Measurements on K3SbS4 (Cmc21) find a = 10.712, b = 11.289, c = 7.705 Å (diffraction, on the paper's own axes).
Q: What does optB88-vdW give for K3SbS4 (potassium thioantimonate) (#36)?
A: The unit-cell edge length a is 10.641 angstrom, the b is 11.213 angstrom and the unit-cell edge length c is 7.666 angstrom.

When LaMg (Pm-3m) is measured, a = 3.98 Å (B2).
Task: estimate the SCAN result for B2 LaMg (#221).
Answer: unit-cell edge length a 3.964 angstrom

Experimentally, CuSbS2 (Pnma) has a = 6.018, b = 3.796, c = 14.495 Å (diffraction, on the paper's own axes).
Q: What does SCAN give for chalcostibite copper antimony disulfide?
A: The unit-cell edge length a is 6.081 angstrom, the b is 3.793 angstrom and the unit-cell edge length c is 14.472 angstrom.

Experiment gives Pb4V2O4(Se2O5)(SeO3)4 (Fdd2) a = 12.215, b = 25.029 Å (single crystal, 296 K, single-crystal X-ray diffraction, on the paper's own axes).
Q: What does DFT-r2SCAN give for Pb4V2O4(Se2O5)(SeO3)4 (#43)?
A: The unit-cell edge length a is 12.310 angstrom and the b is 25.043 angstrom.

Measurements on Al (Fm-3m) find a = 4.049 Å (fcc, 293 K, 99.996% purity).
Q: What does PBE+D3 give for Al (Fm-3m)?
A: The unit-cell edge length a is 3.981 angstrom.

When ZrSe3 (P21/m) is measured, a = 5.415, b = 3.753 Å (monoclinic quasi-1D ZrSe3, 300 K, powder XRD, on the paper's own axes).
Q: What does DFT-PBE give for ZrSe3 (zirconium triselenide) (#11)?
A: The unit-cell edge length a is 5.482 angstrom, the b is 3.781 angstrom, the unit-cell edge length c is 10.330 angstrom and the ∠(a, c) is 96.90 °.

Experiment gives Ni31Si12 (P321) a = 6.671, c = 12.288 Å (hexagonal, X-ray diffraction).
Task: estimate the vdW-DF2 result for Ni31Si12 (P321).
Answer: unit-cell edge length a 6.823 angstrom and unit-cell edge length c 12.646 angstrom

In experiments on La2ZrS5 (Pnma), a = 11.478, b = 8.201, c = 7.38 Å (100 K, diffraction, on the paper's own axes).
Q: What does SCAN give for La2ZrS5 (#62)?
A: The unit-cell edge length a is 11.582 angstrom, the b is 8.218 angstrom and the unit-cell edge length c is 7.439 angstrom.

In the lab, CeVO4 (I41/amd) shows a = 7.398, c = 6.498 Å.
Q: What does vdW-DF3-opt2 give for CeVO4 (I41/amd)?
A: The unit-cell edge length a is 7.302 angstrom and the unit-cell edge length c is 6.449 angstrom.

Measurements on KTiO(AsO4) (Pna21) find a = 13.138, b = 6.582, c = 10.787 Å (diffraction, on the paper's own axes).
Task: estimate the B3LYP result for KTiO(AsO4) (potassium titanyl arsenate) (#33).
Answer: unit-cell edge length a 13.282 angstrom, b 6.645 angstrom and unit-cell edge length c 10.893 angstrom

Measurements on Ag8SiS6 (Pna21) find a = 15.024, b = 7.428, c = 10.533 Å (diffraction, on the paper's own axes).
Q: What does MS2 give for orthorhombic Ag8SiS6 (remark: it relaxed far from the starting structure)?
A: The unit-cell edge length a is 14.923 angstrom, the b is 7.451 angstrom and the unit-cell edge length c is 10.459 angstrom.

When YAu2 (I4/mmm) is measured, a = 3.691, c = 8.959 Å (MoSi2 type).
Q: What does HSE06+D3 give for YAu2 (#139)?
A: The unit-cell edge length a is 3.647 angstrom and the unit-cell edge length c is 8.908 angstrom.

In experiments on MoI2 (Cmce), a = 15.803, b = 12.562, c = 12.562 Å (diffraction, on the paper's own axes).
Q: What does PBE+U give for MoI2 (molybdenum diiodide) (#64) (remark: it relaxed far from the starting structure)?
A: The unit-cell edge length a is 18.528 angstrom, the b is 12.986 angstrom and the unit-cell edge length c is 14.437 angstrom.

Measurements on Tl3VS4 (I-43m) find a = 7.497 Å (cubic).
Task: estimate the DFT (LDA) result for Tl3VS4 (thallium vanadium sulfide) (#217).
Answer: unit-cell edge length a 7.317 angstrom

Experimentally, Cs2MgGe3Se8 (P212121) has a = 7.663, b = 12.724, c = 17.772 Å (293 K, diffraction, on the paper's own axes).
Task: estimate the BEEF-vdW result for Cs2MgGe3Se8 (P212121).
Answer: unit-cell edge length a 7.880 angstrom, b 13.698 angstrom and unit-cell edge length c 18.233 angstrom

In experiments on FeOCl (Pmmn), a = 3.302, b = 3.78, c = 7.917 Å (diffraction, on the paper's own axes).
Q: What does optB86b-vdW give for FeOCl (ferric oxychloride) (#59)?
A: The unit-cell edge length a is 3.351 angstrom, the b is 3.661 angstrom and the unit-cell edge length c is 7.830 angstrom.

As measured, BaTiSi3O9 (P-6c2) has a = 6.61, c = 9.72 Å (benitoite).
Q: What does AM05 give for BaTiSi3O9 (P-6c2)?
A: The unit-cell edge length a is 6.654 angstrom and the unit-cell edge length c is 9.835 angstrom.

Experimentally, Mg3Sb2 (P-3m1) has a = 4.58 Å (α, hP5).
Task: estimate the revPBE result for Mg3Sb2 (P-3m1).
Answer: unit-cell edge length a 4.633 angstrom and unit-cell edge length c 7.320 angstrom

Measurements on ScPt (Pm-3m) find a = 3.27 Å (diffraction).
Task: estimate the DFT-r2SCAN result for B2 ScPt (#221).
Answer: unit-cell edge length a 3.286 angstrom

When InSb2S4Cl (C2/m) is measured, a = 19.877, b = 3.852, c = 11.484 Å (293 K, X-ray diffraction, on the paper's own axes).
Q: What does optB88-vdW give for InSb2S4Cl (#12)?
A: The unit-cell edge length a is 20.017 angstrom, the b is 3.902 angstrom, the unit-cell edge length c is 11.545 angstrom and the ∠(a, c) is 118.27 °.

Measurements on ZrO2 (P21/c) find a = 5.145, b = 5.208 Å (monoclinic (baddeleyite), on the paper's own axes).
Q: What does PBE+D3 give for monoclinic zirconium dioxide?
A: The unit-cell edge length a is 5.148 angstrom, the b is 5.233 angstrom, the unit-cell edge length c is 5.322 angstrom and the ∠(a, c) is 99.45 °.

In the lab, K3SmGa3B12S12I (P6322) shows a = 12.921, c = 9.318 Å (293 K, diffraction).
Task: estimate the rVV10 result for K3SmGa3B12S12I (#182).
Answer: unit-cell edge length a 12.872 angstrom and unit-cell edge length c 9.387 angstrom

When CdGa2S4 (I-4) is measured, a = 5.577, c = 10.08 Å (defect chalcopyrite, 298 K).
Task: estimate the DFT-r2SCAN result for cadmium thiogallate (CdGa2S4).
Answer: unit-cell edge length a 5.600 angstrom and unit-cell edge length c 10.198 angstrom

As measured, ZnSe (F-43m) has a = 5.669 Å (cubic).
Q: What does HSE06+D3 give for zinc-blende ZnSe?
A: The unit-cell edge length a is 5.622 angstrom.

In the lab, USi3 (Pm-3m) shows a = 4.035 Å (Cu3Au type).
Q: What does HSEsol give for USi3 (Pm-3m)?
A: The unit-cell edge length a is 3.990 angstrom.

Experiment gives Hf2Au (I4/mmm) a = 3.231, c = 11.606 Å (C11b).
Q: What does DFT-HSE06 give for Hf2Au (#139)?
A: The unit-cell edge length a is 3.236 angstrom and the unit-cell edge length c is 11.758 angstrom.

Measurements on MgAg (Pm-3m) find a = 3.287 Å (CsCl type (B2)).
Task: estimate the r2SCAN+D3 result for B2 MgAg (#221).
Answer: unit-cell edge length a 3.274 angstrom

In experiments on Ti2InC (P63/mmc), a = 3.133, c = 14.1 Å (211 MAX phase, hexagonal, powder, 300 K, synchrotron XRD).
Task: estimate the optB88-vdW result for Ti2InC MAX phase.
Answer: unit-cell edge length a 3.142 angstrom and unit-cell edge length c 14.121 angstrom

Experimentally, YNiAl (P-62m) has a = 7.039 Å (single crystal, single-crystal X-ray diffraction).
Task: estimate the LAK result for YNiAl (P-62m).
Answer: unit-cell edge length a 6.991 angstrom and unit-cell edge length c 3.968 angstrom

Experimentally, Cr5Si3 (I4/mcm) has a = 9.17, c = 4.636 Å (tetragonal, X-ray diffraction).
Q: What does vdW-DF-cx give for tetragonal Cr5Si3?
A: The unit-cell edge length a is 9.011 angstrom and the unit-cell edge length c is 4.542 angstrom.

Experimentally, Tl3AsSe3 (R3m) has a = 9.87, c = 7.094 Å (diffraction).
Q: What does MS2 give for Tl3AsSe3 (R3m)?
A: The unit-cell edge length a is 9.887 angstrom and the unit-cell edge length c is 7.117 angstrom.

In experiments on CoSb2O6 (P42/mnm), a = 4.64, c = 9.25 Å (trirutile).
Q: What does HSEsol give for CoSb2O6 (P42/mnm)?
A: The unit-cell edge length a is 4.626 angstrom and the unit-cell edge length c is 9.228 angstrom.